GaTi2Si (space group No. 26) by GGA-PBE => formation energy from the elements -0.58 eV per atom
AlGaTeSe, sheet by GGA-PBEsol => mean nearest-neighbor separation 2.511 Å, thickness t measured between outermost atomic centres 4.942 Å, length of lattice vector a 3.902 Å, b lattice parameter 6.760 Å, average bond length from Al to its 4 closest atoms 2.528 Å, average bond length from Ga to its 4 closest atoms 2.566 Å
ordered AlAs0.5Sb0.5 (space group No. 156), (11-20) slab, 8.4-Å-thick slab by HSE06@PBE => calculated band gap 1.86 eV
Mn3Ge (space group Pm-3m) by GGA-PBE => DOS within ~0.2 eV of EF 1.065 states/eV per atom, Fermi velocity averaged over the Fermi surface 1.958 10⁵ m/s, electron spin polarization in an energy window around EF 58.98 %, largest on-site spin moment 1.693 μB [expt.: Mn3Ge (P63/mmc): ordered moment 2.2 μB (for Mn, give or take 0.1, at 10 K, by polarised neutron diffraction, on a single crystal)]
rutile-type OsO2, (0 0 1) slab, 9.6-Å-thick slab by PW91 => WF 3.92 eV
ordered Sn0.5Ge0.25Si0.25 (space group No. 156) by r2SCAN+rVV10 => DOS within ~0.4 eV of EF 0.220 states/eV per atom
CdZnSe2 (space group R3m), (11-20) surface, 8.3 Å film by HSE06@PBE => calculated min. direct gap 2.484 eV [expt.: bulk CdZnSe2 (alloy, F-43m): band gap 2.1 eV (experimental value quoted from Adachi's 2009 compilation)]
WTaN2 (space group No. 156) by LDA (remark: doubtful: it includes the strain energy of another functional's geometry) => formation energy from the elements -0.68 eV per atom
Ti4CS (space group No. 119), (1 0 0) slab, 4.5-Å-thick slab by GGA-PBEsol (remark: doubtful: it includes the strain energy of another functional's geometry) => surface energy γ 1.28 J m-2
ordered Mg0.5Zn0.5O (space group No. 156) by SevenNet-l3i5 (machine-learned potential) => formation energy from the elements -2.04 eV per atom
ordered Ga0.25Al0.75P0.25As0.75 (space group No. 6), neutral aluminum-on-phosphorus antisite defect, periodic cell with 32 atoms by GGA-PBEsol => average nearest-neighbor outward relaxation at the defect site 0.155 Å, largest displacement magnitude among host-lattice atoms 0.204 Å
HfSSe, sheet by HSE06 => calculated band gap 1.46 eV